Computed values

crystal & space group & system & method & remark & result & lab value \\
\hline
rutile germanium dioxide & P4₂/mnm & - & DFT (PBE) & - & m_e* 0.23 m_e & - \\
SrHfCO & R3m & (0001)-plane biaxial strain: -2.4%, cell clamped out of plane & HSE06@PBE & - & theoretical E_g (direct) 1.598 eV & - \\
germanium selenide & - & 2D slab, ε_biax = +0.75% in plane & PW91 & - & harmonic mean of the directional hole effective masses 0.244 m_e & - \\
HfCoAl & Amm2 & - & DFT (PBE) & - & largest single-site spin moment (m_max) 0.000 μB & - \\
SRO & P4/mmm & - & DFT (r2SCAN) & - & net magnetic moment μ 0.00 μB/atom & SrRuO3 (Pnma): saturation moment per atom = 0.32 μB \\
calcium lead titanium oxide CaPbTi₂O₆ & Amm2 & - & DFT (PBE) & doubtful & cell parameter along the c axis 9.263 Å & - \\
LiNiGa₂ intermetallic & Fm3̄m & - & DFT-LDA & - & C44 103.6 GPa; Poisson's ratio from the Hill-averaged bulk and shear moduli 0.302; longitudinal sound velocity v_l (polycrystalline) 5.166 km/s; aggregate shear-wave velocity V_S 2.751 km/s; θ_D from elastic constants 400.0 K & - \\
ZrTiO4 & P-4m2 & at 3 GPa & DFT (PBEsol) & without LO-TO splitting & top zone-centre optical mode 686 cm-1 & ZrTiO4 (alloy, Pbcn) at ambient pressure: highest zone-centre phonon = 799 cm⁻¹ (Raman spectroscopy) \\
Li4YTaO6 & C2 & +2.4% uniaxial strain along [100] & DFT (PBEsol) & - & atomic volume 10.3 Å3/atom & - \\
TiSi₅N₈ & F4̄3m & - & GFN1-xTB (tight binding) & - & atomic volume 9.1 Å3/atom & - \\
barium hafnium zirconium oxide Ba₂HfZrO₆ & P4/mmm & - & DFT (PBE) & - & theoretical E_g (direct) 3.475 eV & - \\
cubic potassium niobate & - & uniaxially strained by -1.6% along [111] & DFT (PBEsol) & doubtful & harmonic mean of the directional hole effective masses 1.483 m_e & - \\
hafnium molybdenum nitride HfMoN₂ & P6̄m2 & (112̄0)-plane biaxial strain: +1.5%, cell clamped out of plane & RPBE & - & density of states N(E) averaged over approximately E_F ± 0.2 eV 0.655 states/eV per atom; E(ε) − E(0) 9.224 meV atom⁻¹; average in-plane stress (tensile positive) 8.803 GPa & - \\
Ca4SnPbO8 & P2/m & -1% biaxial strain in the (100) plane & PET-OMAD-S (machine-learned potential) & - & atomic volume 13.1 Å3/atom & - \\
AgCu₂Sn intermetallic & Pmm2 & uniaxially strained by -0.75% along [001] & DFT (PBEsol) & - & atomic volume 15.4 Å3/atom & - \\
Ga₂PAs & R3m & at the lattice parameters of In₂PAs & DFT (PBEsol) & - & average nearest-neighbor distance 2.559 Å; mean Ga-site bond distance (CN = 4) 2.592 Å & - \\
Li2CrTe2 & P-4m2 & - & HSE03 & - & largest single-site spin moment (m_max) 3.961 μB & - \\
hafnium zirconium titanium nitride Hf₂ZrTiN₄ & Cm & - & PET-OMat-S (machine-learned potential) & - & lowest zone-centre optic mode frequency (negative when imaginary) 121.3 cm-1 & - \\
Sr2NiTeO6 & I4/m & - & DFT (PBE) & not the ground state & largest single-site spin moment (m_max) 1.551 μB & - \\
Ru₂AsSi & Fm3̄m & - & SevenNet-l3i5 (machine-learned potential) & - & bulk modulus B 213 GPa & - \\
cobalt nickel silicide Co₃NiSi₄ & R3 & - & CHGNet 0.3.0 (machine-learned potential) & - & atomic volume 11.0 Å3/atom & - \\
zirconium titanium nitride ZrTiN₂ & P6̄m2 & initial space group P3m1 & DFT (r2SCAN) & doubtful & average Fermi velocity 4.174 10⁵ m/s & - \\
BaBe3O4 & P-62c & - & DFT (r2SCAN) & - & C13 59.11 GPa; C33 286.4 GPa; C44 59.80 GPa; Poisson's ratio from the Hill-averaged bulk and shear moduli 0.260; longitudinal sound velocity v_l (polycrystalline) 7.597 km/s; aggregate shear-wave velocity V_S 4.325 km/s & - \\
sodium lithium copper oxide NaLi₂CuO₂ & I4mm & - & GW (G₀W₀@PBE) & - & theoretical E_g (direct) 4.428 eV & - \\